{"compound": "KLaHfZrO6", "space_group": "F-43m", "method": "PBEsol", "ρ_calc [g/cc]": 6.533, "mean NN distance [Å]": 2.216, "unit-cell edge length a [Å]": 8.207, "Zr-site bond length averaged over the 6 nearest neighbours [Å]": 2.061}
{"compound": "LaNdO3", "space_group": "P3m1, No. 156", "method": "PBE", "calculated energy gap [eV]": 0.62}
{"compound": "rhombohedral Sb", "space_group": "R-3m, No. 166", "system": "ε_[0001] = -2.4%, uniaxial", "method": "SCAN", "remark": "doubtful: the k-mesh, or the interpolation on it, may be too coarse", "D(E) averaged from about 0.2 eV below to about 0.2 eV above E_F [states/eV per atom]": 0.102}
{"compound": "Pb4S3Se", "space_group": "Cmmm", "method": "PBEsol", "remark": "doubtful: the gap is so narrow that the bands may be crossed or inverted", "calculated energy gap [eV]": 0.12}
{"compound": "La2FeAlO6", "space_group": "P4/mmm, No. 123", "method": "r2SCAN", "net spin moment [Bohr magnetons per atom]": 0.50}
{"compound": "ordered In0.5Ga0.5Se", "space_group": "R3m, No. 160", "system": "(0001)-plane biaxial strain: -2.4%", "method": "LDA", "atomic volume [Å³/atom]": 25.0}
{"compound": "W6Mo", "space_group": "Fmmm, No. 69", "system": "ε_[010] = +0.75%, uniaxial", "method": "PBEsol", "unit-cell edge length a [Å]": 3.144, "b [Å]": 4.483, "cell length c [Å]": 31.14, "ρ_calc [g/cc]": 18.14, "mean NN distance [Å]": 2.721, "d_min(W–first shell) [Å]": 2.715}
{"compound": "CdMnSSe", "space_group": "Cm", "method": "optB88-vdW", "net spin moment [Bohr magnetons per atom]": 1.25}
{"compound": "Sn2GeSe6", "space_group": "P-31m, No. 162", "system": "P = 4.5 GPa", "method": "PBE+D3(BJ)", "lowest zone-centre optic mode frequency (negative when imaginary) [cm^-1]": 42.63}
{"compound": "wurtzite CuI", "method": "PET-OMat-S (machine-learned potential)", "remark": "doubtful: it includes the strain energy of another functional's geometry", "relative total energy (P-3m1 phase taken as zero) [meV atom⁻¹]": 3.66}
{"compound": "ordered SnS0.25Se0.25Te0.5", "space_group": "Pm, No. 6", "method": "rVV10", "effective mass of electrons [m_0]": 0.20}
{"compound": "ordered In0.6Ga0.2Al0.2Sb", "space_group": "Cm, No. 8", "method": "PBE+D3(BJ)", "remark": "doubtful: it includes the strain energy of another functional's geometry", "formation energy from the elements [eV atom⁻¹]": -0.05}
{"compound": "ordered Sn0.8Ge0.2S0.6Te0.4", "space_group": "R3m, No. 160", "system": "+1% biaxial strain in (0001), no Poisson relaxation", "method": "PBE", "mean NN distance [Å]": 2.903, "d_min(S–first shell) [Å]": 2.737, "d_max from S to its first coordination shell [Å]": 3.111}
{"compound": "Ni2Ag3Cu2Ga", "space_group": "Pmmm, No. 47", "system": "(001)-plane biaxial strain: -1%", "method": "PBE", "atomic volume [Å³/atom]": 14.1}
{"compound": "Zn2BiVO6", "space_group": "P-1, No. 2", "method": "r2SCAN", "net spin moment [Bohr magnetons per atom]": 0.00}
{"compound": "KBiTe2", "space_group": "R-3m, No. 166", "system": "(0001)-plane biaxial strain: +1.6%", "method": "PBE", "unit-cell edge length a [Å]": 4.670, "cell length c [Å]": 24.61, "ρ_calc [g/cc]": 5.394, "mean NN distance [Å]": 3.300, "d_min(Bi–first shell) [Å]": 3.203, "d_max from Bi to its first coordination shell [Å]": 3.203}
{"compound": "Pd4Au3Ag", "space_group": "C2/m, No. 12", "system": "+3% biaxial strain in (100), no Poisson relaxation", "method": "PBE", "mean NN distance [Å]": 2.886, "d_min(Pd–first shell) [Å]": 2.873, "d_max from Pd to its first coordination shell [Å]": 2.948}
{"compound": "MgSnN2", "space_group": "P3m1", "system": "on the lattice of MgGeN2", "lab value": "unstrained MgSnN2 (alloy, Fm-3m): band gap 2.3 eV", "method": "HSE06+D3(BJ)", "calculated minimum direct energy gap [eV]": 1.514}
{"compound": "In4ScAlN6", "space_group": "P3m1, No. 156", "method": "HSE06", "calculated energy gap [eV]": 1.72}
{"compound": "Zr2NTe", "space_group": "P4/mmm, No. 123", "method": "SevenNet-0 (machine-learned potential)", "atomic volume [Å³/atom]": 19.2}
{"compound": "Lu2Si2O7", "space_group": "C2/m", "system": "on the lattice of In2Si2O7", "method": "PET-OMAD-S (machine-learned potential)", "lowest zone-centre optic mode frequency (negative when imaginary) [cm^-1]": 82.83}
{"compound": "Mg4Zn3O7", "space_group": "R-3m, No. 166", "system": "uniaxial [0001] strain of +2.25%, laterally clamped", "method": "MACE-MPA-0 (machine-learned potential)", "E_strained − E_unstrained [meV atom⁻¹]": 4.670, "uniaxial normal stress (compression negative) [GPa]": 6.651}
{"compound": "Ga2AlAs3", "space_group": "P3m1, No. 156", "method": "GW (G0W0@LDA)", "calculated energy gap [eV]": 1.45}
{"compound": "VNiSi4", "space_group": "R-3m, No. 166", "method": "PET-OMat-S (machine-learned potential)", "formation energy from the elements [eV atom⁻¹]": -0.22}